Computed values

HSE06@PBE predicts that bismuth tantalate (Cmc2$_1$) has a calculated smallest direct gap of 4.675 eV. As measured, BiTaO4 (P-1) has a band gap of 2.77 eV (powder, UV-visible diffuse reflectance). hybrid DFT (HSE06) predicts that AlGaSc$_2$O$_6$ (P$\bar{6}$m2) has a calculated smallest direct gap of 5.157 eV. HSE06@PBE gives paraelectric lithium niobate (R$\bar{3}$c) ((11$\bar{2}$0) biaxial strain, ε$_∥$ = -3%, ε$_⊥$ = 0) a calculated smallest direct gap of 4.588 eV. In experiments on unstrained LiNbO3 (R3c), the smallest direct gap is 4.12 eV (optical absorption). DFT-PBE gives Au$_7$InO$_4$ (C2/m) a calculated smallest direct gap of 0.640 eV. HSE06@PBE predicts that Cs4ClBr3 (Cmmm) (-1.5% biaxial strain in the (001) plane, other dimensions held) has a calculated smallest direct gap of 5.591 eV. hybrid DFT (HSE06) gives CdCaF$_4$ (P4/mmm) (+1.6% (100) biaxial strain) a calculated smallest direct gap of 6.292 eV. DFT (LDA) predicts that vacancy-ordered double perovskite cesium tellurium chloride (-1% (001) biaxial strain) has a calculated smallest direct gap of 2.730 eV. PBE0 gives Al$_3$Sc$_2$YN$_6$ (Cm) a calculated smallest direct gap of 4.599 eV. GW (G0W0@PBE) predicts that InAlSbAs (Pmm2) has a calculated smallest direct gap of 0.630 eV. rev-vdW-DF2 predicts that ordered GeS$_{0.5}$Se$_{0.5}$ (Pmn2$_1$) ((010) biaxial strain, ε$_∥$ = +2.4%, ε$_⊥$ = 0) has a calculated smallest direct gap of 1.135 eV. Measurements on unstrained GeS0.5Se0.5 (alloy, Pnma) find a smallest direct gap of 1.38 eV (polarised absorption and photoreflectance). DFT-PBE gives AlIn$_2$N$_3$ (P6$_3$mc) a calculated smallest direct gap of 0.386 eV. PBE+D3(BJ) gives ordered WSe$_{1.75}$Te$_{0.25}$ (P3m1) a calculated smallest direct gap of 1.191 eV. HSE06@PBE gives a sheet of WMoS4 (on the lattice of WMoSe4) a calculated smallest direct gap of 1.825 eV. HSE06@PBE predicts that MoSSe (P$\bar{3}$m1) ((0001) biaxial strain, ε$_∥$ = -4.5%, ε$_⊥$ = 0) has a calculated smallest direct gap of 2.077 eV. PBE0 predicts that calcium titanate (P4mm) has a calculated smallest direct gap of 5.256 eV. Experiment gives CaTiO3 (orthorhombic perovskite, Pnma) a smallest direct gap of 3.5 eV (Gamma-Gamma, approximate). HSE06@PBE gives Ga3AlO6 (Cm) (+1.5% uniaxial strain along [001]) a calculated smallest direct gap of 4.175 eV. As measured, Al0.5Ga1.5O3 (alloy, monoclinic beta, C2/m) has a band gap of 5.15 eV (film, XPS energy loss onset). B3LYP gives BiSb3Se3Te3 (R3m) (-1.6% uniaxial strain along [100]) a calculated smallest direct gap of 0.949 eV. DFT-PBE predicts that KBiO2 (R-3m) has a calculated smallest direct gap of 1.730 eV. DFT (LDA) gives ZnCdSSe (P3m1) (pressurized to 4 GPa) a calculated smallest direct gap of 0.576 eV. As measured, Cd0.5Zn0.5S0.5Se0.5 (wurtzite, P63mc) has a band gap of 2.43 eV (film, 300 K, optical transmission). hybrid DFT (HSE06) predicts that Sc$_3$GaO$_6$ (R3) ((0001) biaxial strain, ε$_∥$ = +1%, ε$_⊥$ = 0) has a calculated smallest direct gap of 6.174 eV. GFN1-xTB (tight binding) predicts that SnSi$_6$Ge$_7$ (C2) (+0.5% (100) biaxial strain) has a calculated smallest direct gap of 0.641 eV. hybrid DFT (HSE06) gives K4CuAgP2 (C2/m) (+1.5% biaxial strain in the (100) plane) a calculated smallest direct gap of 1.832 eV. GFN1-xTB (tight binding) predicts that MoWS$_2$Se$_2$ (Cm) (uniaxial strain ε = +2.4% along [001]) has a calculated smallest direct gap of 1.403 eV. In the lab, MoWS2Se2 (alloy, P63/mmc) shows an optical gap of 1.74 eV (nanostructure, UV-Vis absorbance). GLLB-SC predicts that rhombohedral AlBiO$_3$ (R3c) (uniaxial strain ε = +1.2% along [0001]) has a calculated smallest direct gap of 5.167 eV. optB88-vdW gives hexagonal Ge2Sb2Te5 (P-3m1) (+2% uniaxial strain along [11-20], other dimensions held) a calculated smallest direct gap of 0.453 eV. When unstrained Ge2Sb2Te5 (hexagonal, P-3m1) is measured, the optical gap is 0.5 eV. HSEsol gives TiZrBa$_2$O$_6$ (P4/mmm) (uniaxial strain ε = -2% along [110]) a calculated smallest direct gap of 3.792 eV. DFT-PBEsol gives half-Heusler titanium cobalt antimonide a calculated smallest direct gap of 1.808 eV. SCAN gives InB$_7$N$_8$ (Cmm2) (pressurized to 2 GPa) a calculated smallest direct gap of 3.000 eV. revTPSS gives PZO (P4mm) a calculated smallest direct gap of 2.617 eV. GW (G0W0@PBEsol) gives hafnium germanate (Cmmm) (in the TiGeO$_4$ lattice) a calculated smallest direct gap of 3.809 eV. PBE0@PBE predicts that AlGa$_5$As$_6$ (P3m1) has a calculated smallest direct gap of 1.986 eV. GW (G0W0@PBE) gives mercuric fluoride (Fm$\bar{3}$m) (in the CdF$_2$ lattice) a calculated smallest direct gap of 2.734 eV.